Mo4C3 in R-3m
functional: r2SCAN
volume: 11 Å³/atom

La2FeRhO6 in R-3
functional: HSE06
largest spin moment on one atom: 4.152 μB
median energy of the optical transitions: 7.276 eV

ScAg3 in P4/nmm
functional: r2SCAN
energy of formation: -0.1 eV/atom

CaVSe3 in Pnma
functional: HSEsol
volume: 21 Å³/atom

Li2CaAg2As2 in R-3m
functional: PET-MAD-S 1.6 (machine-learned potential)
shear modulus (Hill average): 28.13 GPa
Young's modulus (Hill average): 71.10 GPa
elastic constant C11: 118.0 GPa
elastic constant C12: 51.47 GPa
elastic constant C13: 11.74 GPa
elastic constant C33: 83.97 GPa

Sn2Zn2SeTe3 in P3m1
functional: HSE06
theoretical smallest direct gap: 1.428 eV

PbCdSTe in R3m, P = 1 GPa
functional: M06-2X
theoretical smallest direct gap: 3.486 eV

Fe2Co3PdNi2 in Cmmm
functional: HSE06
theoretical band gap: 0.0 eV

Nb2Pd in Fmmm
functional: PBEsol
volume: 16 Å³/atom

BaTaCoO6 in P312
functional: HSE06
largest spin moment on one atom: 1.797 μB

CSe2 in P42/mnm, P = 3 GPa
functional: optB88-vdW
volume: 24 Å³/atom

Sc2TiZnN in P4/mmm, -4.5% [001] uniaxial strain, lateral dimensions fixed
functional: LDA
density of states within about 0.2 eV of the Fermi level: 0.642 states/eV per atom
energy relative to the unstrained cell: 35.08 meV/atom
uniaxial stress, positive in tension: -17.37 GPa

Rb4TeSSe4 in Cm, +2.4% (100) biaxial strain
functional: PBEsol
energy relative to the unstrained cell: 3.085 meV/atom
mean in-plane stress, positive in tension: 0.619 GPa

CdSn2ZnO4 in Imm2, on the lattice of MgSn2ZnO4
functional: HSE06+D3
theoretical band gap: 1.4 eV

CaTa7O9 in P4/mmm, fixed BaTa7O9 cell
functional: PBEsol
density of states within about 0.4 eV of the Fermi level: 0.230 states/eV per atom
shear modulus (Hill average): 113.3 GPa
Young's modulus (Hill average): 288.6 GPa
elastic constant C11: 513.6 GPa
elastic constant C12: 96.01 GPa
elastic constant C13: 91.86 GPa

MgSiCo2 in Fm-3m
functional: PBEsol
volume: 11 Å³/atom

TaPd7 in Fm-3m
functional: PET-MAD-S 1.6 (machine-learned potential)
volume: 15 Å³/atom

As2S3 in Pnma
functional: LDA
mean electron mass: 0.35 m_e

IrCo5 in P-62m
functional: BEEF-vdW
net moment: 1.4 μB/atom

Ni3Co3Ga2 in Pmmm, biaxially strained by +3.6% in the (001) plane, cell otherwise fixed
functional: HSE06
remark: doubtful: it relaxed to a cell whose proportions differ from the given one's by over 8%
net moment: 0.9 μB/atom

FeCuGa2 in P4/mmm, uniaxial [001] strain of -1.2%
functional: PBEsol
lattice constant a: 3.957 Å
lattice constant c: 3.172 Å
density: 8.656 g/cm³
mean distance to the nearest neighbour: 2.536 Å
shortest distance from Fe to its first shell of neighbours: 2.536 Å
longest distance from Fe to its first shell of neighbours: 2.798 Å

Ba2InSbP in P21/m
functional: PET-OMat-S (machine-learned potential)
remark: without LO-TO splitting
top optical phonon: 293 cm-1

TiPdNi4 in F-43m
functional: PET-OMat-S (machine-learned potential)
bulk modulus: 188 GPa

CoNi2Cu3Al6 in Pm
functional: r2SCAN
lattice constant a: 6.492 Å
lattice constant b: 2.901 Å
lattice constant c: 8.198 Å
density: 5.986 g/cm³
mean distance to the nearest neighbour: 2.484 Å
β of the conventional cell: 108.2 °

Ti5C4N in Immm, +2.25% (010) biaxial strain
functional: OFR2
density of states within about 0.2 eV of the Fermi level: 0.204 states/eV per atom

W2Pt2AlCu in P21/m, -3% biaxial strain in the (001) plane
functional: LDA
density of states within about 0.4 eV of the Fermi level: 0.465 states/eV per atom

C16H12N8S2 in P-1
functional: r2SCAN+D3(BJ)-ATM
volume: 10 Å³/atom
experimental value: volume 10.72 Å³/atom (153 K, diffraction)

Ni3CuAl2 in P3m1
functional: LDA
volume: 11 Å³/atom

In3PAs2 in I-4m2
functional: LDA
volume: 26 Å³/atom

Li4IrO4 in I4/m
functional: r2SCAN
remark: not the ground state; doubtful: two programs disagree under PBEsol
lattice constant c: 3.595 Å

Mg6SeS2Te3 in P31m, +1% (0001) biaxial strain
functional: HSE06
strain normal to the (0001) plane: -0.876 %

Ga4Al2PSb5 in P3m1
functional: vdW-DF2
energy of formation: -0.2 eV/atom